Simulation summary

Li₂VSe₂ [Fmm2] by DFT-PBEsol → a 8.124 Å, b-axis length 8.386 Å, cell length c 11.74 Å, crystallographic density Dx 3.700 g/cm^3, mean distance to the closest neighbouring atom 2.503 Å, average distance from Se to its 6 nearest neighbors 2.530 Å
wurtzite InSb [P63mc] by DFT-r2SCAN → a 4.624 Å, cell length c 7.612 Å, crystallographic density Dx 5.574 g/cm^3, mean distance to the closest neighbouring atom 2.837 Å, average distance from In to its 4 nearest neighbors 2.839 Å; vs experiment: InSb (F-43m): density 5.77 g/cm³ (300 K); InSb (P63mc): a = 4.571, c = 7.522 Å (nanostructure, X-ray diffraction)
MnSnNP [P3m1] by DFT-PBEsol → a 3.321 Å, cell length c 6.722 Å, crystallographic density Dx 5.655 g/cm^3, mean distance to the closest neighbouring atom 2.037 Å, mean Mn NN distance 1.894 Å
TiTaSiGe [Pmm2] by DFT-PBE → a 2.970 Å, b-axis length 4.204 Å, cell length c 5.156 Å, crystallographic density Dx 8.500 g/cm^3, mean distance to the closest neighbouring atom 2.696 Å, average distance from Ta to its 12 nearest neighbors 2.853 Å
HfSn₃S₈ [R3̄m] by DFT-r2SCAN → a 7.381 Å, cell length c 17.99 Å, crystallographic density Dx 4.643 g/cm^3, mean distance to the closest neighbouring atom 2.567 Å, average distance from S to its 3 nearest neighbors 2.574 Å
Ca2AsH [P4/mmm] by DFT-PBEsol → a 4.709 Å, cell length c 3.842 Å, crystallographic density Dx 3.042 g/cm^3, mean distance to the closest neighbouring atom 2.525 Å, average distance from Ca to its 2 nearest neighbors 2.354 Å
InTe, free-standing 2D crystal, 2L, parallel orientation, Te eclipsing Te by PBE+D3(BJ) → a 4.299 Å, mean distance to the closest neighbouring atom 2.822 Å, vertical distance between the top and bottom atoms 15.27 Å, interlayer separation d (center to center) 9.651 Å
ZrS₂, free-standing 2D crystal, two stacked monolayers, same orientation, sulfur above deeper-lying sulfur by PBE+D3(BJ) → a 3.636 Å, mean distance to the closest neighbouring atom 2.557 Å, vertical distance between the top and bottom atoms 8.661 Å, interlayer separation d (center to center) 5.740 Å
InS, free-standing 2D crystal, bilayer, one layer rotated by 180°, S at the hollow site by PBE+D3(BJ) → a 3.864 Å, mean distance to the closest neighbouring atom 2.530 Å, vertical distance between the top and bottom atoms 13.19 Å, interlayer separation d (center to center) 8.015 Å
NbMoAs2 [P21/m] by DFT-PBE → a 6.124 Å, b-axis length 3.456 Å, cell length c 6.529 Å, crystallographic density Dx 8.140 g/cm^3, mean distance to the closest neighbouring atom 2.555 Å, conventional unit-cell parameter β 90.67 degrees
Bi₂Te₃, free-standing 2D crystal by PBE+D3(BJ) → a 4.339 Å, mean distance to the closest neighbouring atom 3.089 Å, vertical distance between the top and bottom atoms 7.578 Å
Ga₂AlAs₂Sb [Imm2] by DFT-PBE → a 4.179 Å, b-axis length 4.185 Å, cell length c 17.68 Å, crystallographic density Dx 4.705 g/cm^3, mean distance to the closest neighbouring atom 2.535 Å, average distance from Ga to its 4 nearest neighbors 2.550 Å